Computed values

Cu2InBTe4 in I-4, no. 82 was studied in r2SCAN+SOC (remark: doubtful: it includes the strain energy of another functional's geometry), where its ΔEf equals -0.1 eV per atom. MgB2Se3S in Cm, no. 8 was studied in r2SCAN+D3(BJ)-ATM, where its effective mass of electrons equals 0.53 m₀. Within MACE-MPA-0 (machine-learned potential), BaIn2O2 in I41/amd, no. 141 is found to have a min. optical phonon freq. at Γ (imag. as negative) of -252.1 cm⁻¹. Zn2Cd2OTe3 in C2 was studied in HSE06, where its min. optical phonon freq. at Γ (imag. as negative) equals 48.14 cm⁻¹. Within LDA (VWN), ordered Ta0.75Nb0.25N in P-6m2, no. 187 is found to have a calculated bandgap of 0.0 eV. Within r²SCAN, Fe3GaN in Pm-3m, no. 221 is found to have a mean atomic volume of 10 Å^3/atom. Hf4Cr in I4/m was studied in r²SCAN, where its elastic stiffness coefficient c33 equals 221.6 GPa, its elastic stiffness coefficient c44 equals 39.22 GPa, its ν (Hill average) equals 0.366, its aggregate compressional wave velocity VP equals 3.481 km s⁻¹, its transverse acoustic velocity vT in polycrystalline form equals 1.601 km s⁻¹ and its Debye characteristic temperature from elastic data equals 197.8 K. When Pd2B (Pnnm) is measured, the volume is 12.47 Å³/atom (diffraction). Within r²SCAN, Pd2B in Pnnm is found to have a mean atomic volume of 13 Å^3/atom. Within PBEsol+SOC, CaCoF6 in R-3m, no. 166 is found to have an electronic density of states near the Fermi level (within about 0.2 eV) of 0.650 states/eV per atom, a maximum local spin moment of 0.725 Bohr magnetons and a largest magnitude of the atomic orbital moment μL of 0.197 Bohr magnetons. Within LDA, Ta2Ti2GeSi in P4mm is found to have an electronic density of states near the Fermi level (within about 0.2 eV) of 0.555 states/eV per atom. Zn2P in C2/m was studied in HSE06, where its calculated bandgap equals 0.0 eV. zinc-blende ZnSe in F-43m (at 1 GPa) was studied in PBEsol, where its ne − no equals 0.000.